First-principles data

## ammonium squarate (C2/m)
r²SCAN+rVV10 results
volume: 9 Å³ per atom
lab value: volume = 9.35 Å³/atom (diffraction)

## CoCuGa<sub>2</sub>Rh<sub>4</sub> (P4/mmm)
r²SCAN results
volume: 13 Å³ per atom

## Ba2Au3Ga4Si (P-4m2)
r²SCAN results
volume: 22 Å³ per atom

## iron(III) vanadate (C2/m)
r²SCAN+U results
volume: 12 Å³ per atom
lab value: FeVO4 (Cmcm): volume = 11.86 Å³/atom (diffraction)

## CsRuP4O12 (P21)
r²SCAN results
volume: 14 Å³ per atom

## Al<sub>4</sub>CaGdNi<sub>2</sub> (Amm2)
r²SCAN results
volume: 18 Å³ per atom

## Ta3W2Mo (Cmmm)
r²SCAN results
volume: 17 Å³ per atom

## HfMgSc<sub>2</sub> (P4/mmm)
r²SCAN results
volume: 23 Å³ per atom

## AlC<sub>2</sub>Cr<sub>3</sub> (P6<sub>3</sub>/mmc)
r²SCAN results
volume: 11 Å³ per atom

## Ga<sub>3</sub>RuSc<sub>2</sub> (P6<sub>3</sub>/mmc)
r²SCAN results
volume: 17 Å³ per atom

## In<sub>6</sub>Sr<sub>5</sub> (P-6m2)
r²SCAN results
volume: 33 Å³ per atom

## In<sub>3</sub>IrSr<sub>3</sub> (C2/m)
r²SCAN results
volume: 31 Å³ per atom

## Al<sub>2</sub>C<sub>3</sub>N<sub>3</sub>Zr<sub>8</sub> (P-3m1)
r²SCAN results
volume: 15 Å³ per atom

## AmO<sub>7</sub>Pa<sub>2</sub> (R-3m)
r²SCAN results
volume: 13 Å³ per atom

## C<sub>28</sub>H<sub>24</sub>Co<sub>2</sub>N<sub>6</sub>O<sub>12</sub> (P-1)
r²SCAN+rVV10 results
volume: 9 Å³ per atom

## Ag<sub>2</sub>BaPt (R3m)
r²SCAN results
volume: 26 Å³ per atom

## Au<sub>3</sub>MnTe<sub>4</sub> (P-43m)
r²SCAN+rVV10 results
volume: 27 Å³ per atom

## CaCu<sub>8</sub>Sb<sub>4</sub> (I4/m)
r²SCAN results
volume: 18 Å³ per atom

## CaNp2Cl8 (C2/m)
r²SCAN+rVV10 results
volume: 26 Å³ per atom

## Bi3AsTe2 (C2/c)
r²SCAN+rVV10 results
volume: 31 Å³ per atom

## Y4SnTe4 (C2/m)
r²SCAN+rVV10 results
volume: 33 Å³ per atom

## AcNa<sub>2</sub>O<sub>6</sub>Os (P2<sub>1</sub>/c)
r²SCAN results
volume: 14 Å³ per atom

## BiCoLa<sub>3</sub> (Cmmm)
r²SCAN+rVV10 results
volume: 29 Å³ per atom

## AlGa<sub>4</sub>La<sub>2</sub>Ni<sub>3</sub> (P-4m2)
r²SCAN results
volume: 18 Å³ per atom

## AlSn<sub>2</sub>Zr<sub>5</sub> (I4/mcm)
r²SCAN results
volume: 22 Å³ per atom

## ordered Zr<sub>0.75</sub>Ti<sub>0.25</sub>S<sub>2</sub> (R-3m)
r²SCAN+rVV10 results
volume: 23 Å³ per atom

## NiPdGe (P4/nmm)
r²SCAN results
volume: 13 Å³ per atom

## LuPo (Fm-3m)
r²SCAN+rVV10 results
volume: 29 Å³ per atom
lab value: volume = 29.20 Å³/atom (diffraction)

## NaAcF4 (P4/mmm)
r²SCAN results
volume: 16 Å³ per atom

## Ba<sub>3</sub>Bi<sub>3</sub>Ge<sub>2</sub> (C2/m)
r²SCAN+rVV10 results
volume: 35 Å³ per atom

## Ag<sub>2</sub>Au<sub>5</sub>Mg (I4/mmm)
r²SCAN results
volume: 17 Å³ per atom

## HgNpGe2O8 (C2/m)
r²SCAN results
volume: 17 Å³ per atom